DFT results

HSE06 run on Cu2GeS3 (Imm2), at 2.5 GPa finished: calculated Eg = 0.74 eV; vs experiment: Cu2GeS3 (Cc) at ambient pressure: band gap = 1.59 eV (exciton photoluminescence)
rev-vdW-DF2 run on ZrSeTe (#11) finished: formation energy from the elements = -1.12 eV/atom
HSE06 run on NiAu7 (#139) finished: calculated Eg = 0.00 eV
SevenNet-l3i5 (machine-learned potential) run on Sr4HgPb2 (R-3m) finished: formation energy from the elements = -0.58 eV/atom
PET-OMat-S (machine-learned potential) run on RuIr4Si5 (Cmmm) (remark: without LO-TO splitting) finished: highest-frequency Γ mode without LO–TO splitting = 292 cm^-1
PBEsol run on ordered Al2S2Se0.5Te0.5 (#12) finished: conduction-band effective mass = 0.36 m_e
r2SCAN+D3(BJ) run on Au (Fm-3m), -1.2% uniaxial strain along [110] finished: mean density of states in a window of roughly ±0.2 eV centred on EF = 0.267 states/eV per atom, Fermi velocity averaged over the Fermi surface = 14.32 10⁵ m/s
PBEsol+DMFT run on CrHfF6 (I4/mmm) finished: maximum PM-phase persistent d-shell moment = 3.924 μB, largest instantaneous d-shell magnetic moment = 3.947 μB
r2SCAN+D3(BJ) run on SbSc3Se6 (#11) finished: reciprocal of the direction-averaged inverse hole effective mass = 0.621 m_e
PBEsol run on BaWO3 (Pm-3m), on the lattice of SrWO3 finished: mean NN distance = 2.151 angstrom, mean Ba-site bond distance (CN = 12) = 2.809 angstrom
r2SCAN run on KRhSe2 (R-3m), +1% uniaxial strain along [0001] finished: reciprocal of the direction-averaged inverse hole effective mass = 1.259 m_e, strain energy per atom = 0.361 meV atom⁻¹, uniaxial stress (tension positive) = 0.581 GPa
LDA run on MgLaNi2Ga2 (#164) finished: calculated Eg = 0.00 eV
PBEsol+D3(BJ) run on NaAlS2 (#164) finished: formation energy from the elements = -1.45 eV/atom
mBEEF run on CrNbF6 (#123), NM calculation finished: mean atomic volume = 15.5 Å³ per atom; vs experiment: CrNbF6 (I4/mmm): volume = 16.22 Å³/atom (293 K, diffraction)
PBEsol run on Y3PbB (Pm-3m) finished: mean density of states in a window of roughly ±0.2 eV centred on EF = 0.335 states/eV per atom
LDA run on TaCo6Ti5 (#65), under 10 GPa pressure finished: mean density of states in a window of roughly ±0.4 eV centred on EF = 1.273 states/eV per atom, highest spin moment of any atom = 0.006 μB
rVV10 run on C6H6S6 (P21/c) finished: conduction-band effective mass = 1.43 m_e
MACE-MPA-0 (machine-learned potential) run on NiAlPb (F-43m) finished: formation energy from the elements = -0.05 eV/atom
PBEsol run on CsScH2P2O8 (#14), +4.5% [100] uniaxial strain (remark: doubtful: two programs disagree under PBEsol) finished: reciprocal of the direction-averaged inverse hole effective mass = 3.695 m_e
HSE06 run on LuWN3 (#12) finished: mean Lu-site bond distance (CN = 7) = 2.392 angstrom
PBEsol run on HfCrRuAl (#216) (remark: without LO-TO splitting) finished: highest-frequency Γ mode without LO–TO splitting = 305 cm^-1
evGW@r2SCAN run on W2CrSe4Te2 (#156), (0001) plane strained biaxially by +1.5% finished: calculated minimum direct energy gap = 0.538 eV
PET-OMAD-S (machine-learned potential) run on HfMo3N4 (#12) finished: K0 = 314 GPa
WC run on RbScS2 (P63/mmc) finished: conduction-band effective mass = 0.67 m_e